DFT results

formula; space group; case; lab value; method; remark; result
wurtzite HgS; P6₃mc, hexagonal; -; HgS (P3221): band gap = 2.27 eV (roughly, an optical gap, at an unstated temperature); vdW-DF3-opt1; -; calculated electronic band gap 0.00 eV
ordered Cs₀.₅Rb₀.₅Ag₃Te₂; C2/m, monoclinic; -; -; DFT-PBEsol; -; volume 35.6 Å³/atom
CsPbGeO3F; P-6m2; -; -; SevenNet-0+D3(BJ) (machine-learned potential); without LO-TO splitting; ω_max(Γ) 797 cm⁻¹
Ca₂PtO₄; Cmmm, orthorhombic; -; -; BEEF-vdW; -; calculated electronic band gap 1.30 eV
AcCd₂BiO₆; R3, rhombohedral; R3 order with 50% unlike pairs; -; MACE-MPA-0 (machine-learned potential); -; volume 15.2 Å³/atom
MgSO; Imm2; -; -; r2SCAN+D3(BJ)-ATM; -; ΔE_f -1.42 eV/atom
SmAu₂Ge₂; I4/mmm, tetragonal; -; -; DFT-r2SCAN; -; volume 20.7 Å³/atom
ordered Ba₀.₅Ca₁.₅Pt₃Cu; R3m, rhombohedral; -; -; DFT-PBEsol; -; ΔE_f -0.73 eV/atom